Calculated properties

crystal  symmetry  case  theory  remark  calculated electronic band gap [eV]  measured
ordered Sn0.25Si0.75  P-4m2, #115  -  PBE0  -  1.57  -
NiAs-type MnSe  P63/mmc  -0.5% uniaxial strain along [1-100]  GGA-PBE  doubtful: the gap is so narrow that the bands may be crossed or inverted  0.04  unstrained MnSe (NaCl type, Fm-3m): band gap 2.5 eV
B2CS  R3m, #160  at 4.5 GPa  HSE06@PBE  -  1.86  -
perovskite potassium magnesium fluoride  -  -  r²SCAN  -  8.25  -
InScO3  R3c, #161  -  GGA-PBE  -  2.69  -
ordered W0.25Mo0.75O2  P-6m2, #187  -  GGA-PBE  -  0.52  -
alpha-LiFeO2-type lithium indium oxide  -  -  HSE06@PBE  -  3.06  band gap 4.0 eV (tetragonal, powder, UV-vis diffuse reflectance)
BaCaTi2O6  P4/mmm  -  GGA-PBE  -  1.87  -
cubic CsPbBr3  Pm-3m  -  LDA (VWN)  -  1.39  -
ordered Ge0.5Si2.5N4  Pm, #6  -  GGA-PBE  -  4.22  -
GeTiO4  Cmmm, #65  -  r2SCAN0  -  3.85  -
HgV2P4O14  P-1  -3% biaxial strain in the (010) plane  r2SCANh  -  1.17  -